{"formula": "InAlCdO₄", "sg": "R3m", "xc": "SevenNet-l3i5 (machine-learned potential)", "remark": "without LO-TO splitting", "highest optical phonon frequency at Γ [cm^-1]": 653}
{"formula": "ordered Mg₀.₅Cd₀.₂₅Zn₀.₂₅O", "sg": "P3m1", "case": "pressure: 6 GPa", "xc": "LDA", "remark": "without LO-TO splitting", "highest optical phonon frequency at Γ [cm^-1]": 678}
{"formula": "antiperovskite La3InN", "sg": "Pm-3m", "case": "-1% biaxial strain in the (001) plane", "xc": "optB88-vdW", "remark": "without LO-TO splitting", "highest optical phonon frequency at Γ [cm^-1]": 276}
{"formula": "Bi₂O₂Se", "sg": "I4/mmm", "xc": "PET-OMat-S+D3(BJ) (machine-learned potential)", "remark": "without LO-TO splitting", "highest optical phonon frequency at Γ [cm^-1]": 436}
{"formula": "MgZnO2", "sg": "P3m1", "case": "at 2.5 GPa", "xc": "PBEsol", "remark": "without LO-TO splitting", "highest optical phonon frequency at Γ [cm^-1]": 553}
{"formula": "CdGeCS", "sg": "Pmm2", "case": "lattice fixed to that of ZnGeCS", "xc": "PBE", "remark": "without LO-TO splitting", "highest optical phonon frequency at Γ [cm^-1]": 750}
{"formula": "AlN", "sg": "Fm-3m", "xc": "MACE-MPA-0 (machine-learned potential)", "remark": "without LO-TO splitting", "highest optical phonon frequency at Γ [cm^-1]": 412, "experiment": "AlN (F-43m): highest zone-centre phonon 646 cm⁻¹ (film, infrared spectroscopic ellipsometry)"}
{"formula": "hexagonal WN", "sg": "P-6m2", "xc": "r²SCAN", "remark": "without LO-TO splitting", "highest optical phonon frequency at Γ [cm^-1]": 480}
{"formula": "Ti₃VSi₂Ge₂", "sg": "Pmmm", "case": "pressure: 8 GPa", "xc": "r²SCAN", "remark": "without LO-TO splitting", "highest optical phonon frequency at Γ [cm^-1]": 394}
{"formula": "MnI2", "case": "sheet", "xc": "PBE", "remark": "not the ground state; without LO-TO splitting", "highest optical phonon frequency at Γ [cm^-1]": 198}
{"formula": "ordered K₀.₅Na₀.₅ZnF₃", "sg": "Fm-3m", "case": "pressure: 3 GPa", "xc": "PBE", "remark": "without LO-TO splitting", "highest optical phonon frequency at Γ [cm^-1]": 553}
{"formula": "Ag₂S", "sg": "Cmcm", "case": "biaxially strained by -1.5% in the (001) plane", "xc": "RPBE", "remark": "without LO-TO splitting", "highest optical phonon frequency at Γ [cm^-1]": 282}
{"formula": "WZ InP", "xc": "PBE", "remark": "without LO-TO splitting", "highest optical phonon frequency at Γ [cm^-1]": 314, "experiment": "InP (zinc blende, F-43m): highest zone-centre phonon 302 cm⁻¹ (confocal micro-Raman)"}
{"formula": "CuNiAl", "sg": "Pmmm", "xc": "PBEsol", "remark": "without LO-TO splitting", "highest optical phonon frequency at Γ [cm^-1]": 403}
{"formula": "2H-CuAlO₂", "sg": "P6₃/mmc", "case": "biaxially strained by -2.4% in the (0001) plane", "xc": "PBE", "remark": "without LO-TO splitting", "highest optical phonon frequency at Γ [cm^-1]": 843, "experiment": "unstrained CuAlO2 (delafossite, R-3m): highest zone-centre phonon 767 cm⁻¹ (powder, Raman spectroscopy)"}
{"formula": "WMo3S8", "sg": "Imm2", "xc": "PET-OMat-S+D3(BJ) (machine-learned potential)", "remark": "without LO-TO splitting", "highest optical phonon frequency at Γ [cm^-1]": 460}